First-principles data

crystal & space group & measured & functional & volume [Å3/atom] \\
\hline
Ag$_2$HgGeSe$_3$S & Pmn2$_1$ & - & r2SCAN+rVV10 & 25.1 \\
HfSnO4 & Cmmm & - & r2SCAN meta-GGA & 12.3 \\
In$_5$P$_3$S$_3$ & Pmm2 & - & r2SCAN+rVV10 & 26.2 \\
KWSbO$_6$ & Ima2 & - & r2SCAN meta-GGA & 15.2 \\
FeIr3 & Pm-3m & - & r2SCAN meta-GGA & 13.8 \\
CsLiSO$_3$·2H$_2$O & Cm & volume = 12.84 Å³/atom (diffraction) & r2SCAN+rVV10 & 12.3 \\
FeGe$_3$ & Cmce & - & r2SCAN meta-GGA & 16.2 \\
Zn$_4$BeS$_5$ & I$\bar{4}$m2 & - & r2SCAN meta-GGA & 18.5 \\
Sr$_2$CuSeO$_6$ & C2/m & - & HSE06 hybrid DFT & 11.6 \\
TbWB$_4$ & Pbam & - & r2SCAN meta-GGA & 10.6 \\
Er$_2$OS$_2$ & P2$_1$/c & - & HSE06 hybrid DFT & 18.6 \\
NdOsCl & P$\bar{3}$m1 & - & vdW-DF-cx & 26.1 \\
ScPd$_2$Ga & Fm$\bar{3}$m & volume = 15.97 Å³/atom (diffraction) & r2SCAN+rVV10 & 15.7 \\
Sr2CaAsN & Imma & - & r2SCAN+rVV10 & 24.3 \\
DyCo3NiC & P6/mmm & - & r2SCAN meta-GGA & 11.7 \\
K2NiF4-type Sr$_2$TiO$_4$ & - & volume = 13.58 Å³/atom (diffraction) & r2SCAN meta-GGA & 13.6 \\